Computed values

With PET-OMat-S (machine-learned potential), we obtain for gray As a bulk modulus of 47 GPa. Measurements on it find a bulk modulus of 63.1 GPa (298 K).

With SevenNet-l3i5 (machine-learned potential), we obtain for Cl2CuK (P4/mmm) a bulk modulus of 27 GPa.

Calculations on Ni3Pd3Sb2 (I-4m2) with MACE-MPA-0 (machine-learned potential) yield a bulk modulus of 141 GPa.

Calculations on Co3Cu (P-3m1) with MEAM (force field) yield a bulk modulus of 186 GPa.

Calculations on Li2VNbO6 (Amm2) with SevenNet-0 (machine-learned potential) yield a bulk modulus of 61 GPa.

With EAM (force field), we obtain for L12 AuCu3 a bulk modulus of 105 GPa. In experiments on it, the bulk modulus is 152 GPa.

Calculations on B2CoFe (P21/m) with MACE-MPA-0 (machine-learned potential) yield a bulk modulus of 267 GPa.

Calculations on InGa3As4 (P-4m2) with PET-OMat-S+D3(BJ) (machine-learned potential) yield a bulk modulus of 63 GPa.

With MACE-MPA-0 (machine-learned potential), we obtain for KLiBi2O6 (R3) a bulk modulus of 63 GPa.

Calculations on BaNbSb2 (I4/mmm) with SevenNet-l3i5 (machine-learned potential) yield a bulk modulus of 50 GPa.

Calculations on Hg5S2Se2Te (C222) with PET-OMat-S (machine-learned potential) yield a bulk modulus of 42 GPa.

With SevenNet-0 (machine-learned potential), we obtain for AuCuO2Rb2 (C2/m) a bulk modulus of 20 GPa.

With MACE-MPA-0 (machine-learned potential), we obtain for ordered NbAs0.125P0.875 (C2) a bulk modulus of 201 GPa.

With PET-OMat-S (machine-learned potential), we obtain for BaAgFeAs2 (F222) a bulk modulus of 44 GPa.

With MACE-MPA-0 (machine-learned potential), we obtain for Co8NbTaTi2 (R3m) a bulk modulus of 211 GPa.

With PET-OMat-S (machine-learned potential), we obtain for Co4Hf3Ni2Si6 (C2/m) a bulk modulus of 180 GPa.